orthorhombic N2NbTa (space group Imm2) was studied in PET-OMAD-S (machine-learned potential), where its Hill shear modulus equals 196.2 GPa and its polycrystalline Young's modulus (Hill) equals 485.4 GPa.

Within LDA, tetragonal Ge2LaMn2 (space group I4/mmm) is found to have a density of states N(E) averaged over approximately E_F ± 0.2 eV of 0.669 states/eV per atom, a spin polarization near the Fermi level of -14.71 % and a largest local magnetic moment (spin contribution) of 1.849 Bohr magnetons. In experiments on it, the ordered moment is 3 μB (for Mn, 2 K, neutron diffraction).